First-principles data

Q: What does DFT-HSE06 give for Ba2SrCu6Ga3 (C2/m)?
A: The energy of formation is -0.25 eV/atom.

Q: What does PET-MAD-S 1.6 (machine-learned potential) give for L12 Ni3Sn (Pm-3m, cubic) ((001) in-plane biaxial strain of -1.5%)?
A: The energy relative to the unstrained cell is 4.629 meV/atom and the mean in-plane stress, positive in tension is -4.100 GPa.

Task: estimate the rSCAN result for tetragonal TiNiAl2 (P4/mmm, tetragonal) (remark: doubtful: it includes the strain energy of another functional's geometry).
Answer: energy of formation -0.50 eV/atom

Task: estimate the DFT-r2SCAN result for tetragonal Al4PAs2Sb (P-42m, tetragonal) (uniaxial [110] strain of +1.2%).
Answer: volume 23.9 Å³/atom

Q: What does DFT-r2SCAN give for tetragonal Ca4CoCuAg2N2 (I4/mmm, tetragonal) (keeping the Sr4CoCuAg2N2 lattice) (remark: without LO-TO splitting)?
A: The top optical phonon is 731 cm-1.

Task: estimate the DFT-PBEsol result for Cd2ZnHgTe4 (Pm).
Answer: mean electron mass 0.04 m_e

Task: estimate the r²SCAN+rVV10 result for HgTa2O6 (Imm2).
Answer: hole mass (harmonic mean over directions) 2.364 m_e

Task: estimate the DFT-r2SCAN result for orthorhombic Ta6Cr2FeCo3 (Immm, orthorhombic).
Answer: lowest optical phonon at the zone centre (negative if imaginary) 99.37 cm⁻¹

Q: What does HISS give for ε-TaN (P-62m, hexagonal)?
A: The density of states within about 0.2 eV of the Fermi level is 0.059 states/eV per atom.

Task: estimate the DFT-PBEsol result for vacancy-ordered double perovskite Rb2TiCl6 (remark: without LO-TO splitting).
Answer: top optical phonon 328 cm-1

Q: What does DFT (LDA) give for rhombohedral Y2FeZnO6 (R-3, rhombohedral) (keeping the La2FeZnO6 lattice)?
A: The net moment is 0.20 μB/atom.

Task: estimate the DFT-PBEsol result for tetragonal AgHg2GaTe4 (I-42m, tetragonal).
Answer: shear modulus (Hill average) 15.84 GPa, Young's modulus (Hill average) 42.55 GPa, elastic constant C11 58.49 GPa, elastic constant C12 38.82 GPa, elastic constant C13 39.06 GPa and elastic constant C33 56.81 GPa

Q: What does DFT-PBEsol give for spinel ZnIn2O4 (Fd-3m) (remark: doubtful)?
A: The static permittivity is 11.4.

Q: What does WC give for MoWGe4 (Cmmm)?
A: The density of states within about 0.2 eV of the Fermi level is 0.272 states/eV per atom.

Q: What does DFT-r2SCAN give for orthorhombic V2FeNi9 (Immm, orthorhombic)?
A: The density of states within about 0.4 eV of the Fermi level is 0.868 states/eV per atom, the spin polarisation near the Fermi level is -22.66 %, the highest zone-centre vibration of the computed cell is 275.9 cm⁻¹, the largest spin moment on one atom is 3.235 μB and the energy of mixing from VNi3 and FeNi3 in the I4/mmm structure is 25.57 meV/atom.

Q: What does N12 give for rhombohedral ZrNb3C3 (R3m, rhombohedral) (P = 1.5 GPa) (remark: doubtful: the average over energy may be far from the value at the Fermi level itself, and can even change the other way)?
A: The density of states within about 0.2 eV of the Fermi level is 0.634 states/eV per atom.

Q: What does DFT-HSE06 give for cubic SrYGa4 (F-43m, cubic)?
A: The energy of formation is -0.48 eV/atom.

Q: What does AM05 give for tetragonal CsKS (P4/nmm, tetragonal)?
A: The calculated band gap is 2.39 eV.

Task: estimate the SevenNet-l3i5 (machine-learned potential) result for orthorhombic Cu2CdVS2Se2 (Fmm2, orthorhombic).
Answer: lowest optical phonon at the zone centre (negative if imaginary) 46.70 cm⁻¹

Q: What does DFT-PBEsol give for monoclinic P2Te2O7 (C2/m, monoclinic)?
A: The energy of formation is -1.12 eV/atom.

Task: estimate the DFT-HSE06 result for Rb2YScS4 (P2/m).
Answer: calculated smallest direct gap 2.997 eV

Q: What does PET-MAD-S 1.6 (machine-learned potential) give for tetragonal LaGa2 (I41/amd, tetragonal)?
A: The volume is 23.6 Å³/atom.
Experimentally, LaGa2 (P6/mmm) has a volume of 23.79 Å³/atom (diffraction).

Task: estimate the DFT-PBEsol result for Ga2AlN3 (P3m1) (+3% uniaxial strain along [0001]) (remark: without LO-TO splitting).
Answer: top optical phonon 710 cm-1

Task: estimate the DFT-r2SCAN result for Ca2YS3 (P-3m1) (-3% uniaxial strain along [0001]).
Answer: lattice constant a 3.995 Å, lattice constant c 9.518 Å, density 3.348 g/cm³, mean distance to the nearest neighbour 2.790 Å, shortest distance from S to its first shell of neighbours 2.779 Å and longest distance from S to its first shell of neighbours 2.819 Å

Q: What does DFT-r2SCAN give for orthorhombic Ta2O5 (Cmmm, orthorhombic) (remark: doubtful: two programs disagree under PBEsol)?
A: The static permittivity is 269.2.
Measurements on Ta2O5 (phase not stated) find a static permittivity of 25 (298 K, approximate).

Q: What does PBEsol+D3 give for rhombohedral CaGeF6 (R-3, rhombohedral)?
A: The calculated band gap is 5.84 eV.

Task: estimate the r²SCAN+rVV10+SOC result for rhombohedral CsAg2RhF6 (R-3, rhombohedral) (uniaxial [11-20] strain of -0.8%).
Answer: calculated smallest direct gap 2.220 eV

Task: estimate the DFT-PBEsol result for Al6P3AsSb2 (P3m1) (+1% uniaxial strain along [0001]).
Answer: energy relative to the unstrained cell 0.914 meV/atom and uniaxial stress, positive in tension 1.286 GPa

Q: What does DFT-r2SCAN give for tetragonal Tl4GeBi2S (I-42m, tetragonal)?
A: The energy of formation is 0.13 eV/atom.

Task: estimate the DFT-HSE06 result for B2 RhAl (Pm-3m, cubic) (uniaxial [110] strain of -1%).
Answer: calculated band gap 0.00 eV

Task: estimate the DFT-PBEsol result for monoclinic CdIn2Te2Se2 (C2, monoclinic) (remark: without LO-TO splitting).
Answer: top optical phonon 195 cm-1

Q: What does DFT-HSE06 give for monoclinic Mn2FeCoHfZrSi4 (P2, monoclinic)?
A: The density of states within about 0.4 eV of the Fermi level is 0.251 states/eV per atom, the spin polarisation near the Fermi level is -5.39 % and the largest spin moment on one atom is 3.648 μB.